DFT results

crystal  symmetry  system  functional  remark  average volume per atom [Å³/atom]  measured
intermetallic Zn2PtGa  F-43m, #216  -  PBE  -  15.1  -
ordered Si0.5Sn0.5  P63mc, #186  -  PET-OMat-S (machine-learned potential)  -  28.0  -
CoVO4 (cobalt vanadium oxide)  Cmmm, #65  (100) in-plane biaxial strain of +1%  PBE  -  9.5  -
TaRuN2  P3m1  at 10 GPa  CHGNet 0.3.0 (machine-learned potential)  -  11.0  -
intermetallic CoIr2NiAl4  I4mm, #107  -  PBEsol  -  12.6  -
ordered Hf0.5Ti0.5IrSi2  Pm, #6  under 6 GPa pressure  MACE-MPA-0 (machine-learned potential)  doubtful: it relaxed to a cell whose proportions differ from the given one's by over 8%  14.2  -
β-PdBi  -  [100] axis strained uniaxially by +1.5%  SevenNet-0 (machine-learned potential)  -  22.0  unstrained PdBi (Cmc21): volume 20.90 Å³/atom (diffraction)
ordered LiTa0.5Nb0.5O3  R3, #146  -  PET-OMAD-S (machine-learned potential)  -  10.5  -
antiperovskite SnSr3O  -  [110] axis strained uniaxially by -3%  PBE+D2  -  25.5  -
NbS2 (niobium sulfide)  R-3m, #166  -  PBE+D3(BJ)  -  18.9  -
wurtzite AlSb  -  (0001) in-plane biaxial strain of +1%  SevenNet-l3i5 (machine-learned potential)  -  30.6  unstrained AlSb (F-43m): volume 28.86 Å³/atom (diffraction)
cubic SnCaO3  -  -  rigid-ion Morse (force field)  -  12.9  volume 12.28 Å³/atom (diffraction)
AsSbSe3  R3m, #160  -  PET-OMAD-S+D3(BJ) (machine-learned potential)  -  22.8  -
KLaHf2O6 (potassium lanthanum hafnium oxide)  P4/mmm, #123  -  r2SCAN  -  13.8  -
Pt3TiSSe7  Pm, #6  [010] axis strained uniaxially by +2.4%  PBE+D3(BJ)  -  20.2  -
ordered AlSb0.25As0.75  P-43m, #215  -  PW91  -  25.0  -
Cs2Ge2Br3I3  Cm  -2.4% biaxial strain in the (001) plane  PET-OMat-S (machine-learned potential)  -  41.5  -
TaSbSe5  I4mm, #107  -  MACE-MPA-0 (machine-learned potential)  -  47.4  -
TaNb5N6 (tantalum niobium nitride)  Pmm2, #25  [100] axis strained uniaxially by +1%  PBE  -  10.9  -
RbIn2CoF10 (rubidium indium cobalt fluoride)  Pmma, #51  -  PBE+U  -  14.9  -
rock-salt NbC  Fm-3m, #225  -  PBE  -  11.2  volume 11.16 Å³/atom (diffraction)
BeZnSTe  Cm  -0.8% biaxial strain in the (001) plane  r2SCAN  -  20.6  -
NbMoC2 (niobium molybdenum carbide)  Pmm2, #25  (001) in-plane biaxial strain of +1%  SCAN  -  11.1  -
intermetallic Ni2AuIn2  P3m1, #156  -  PBEsol  -  16.5  -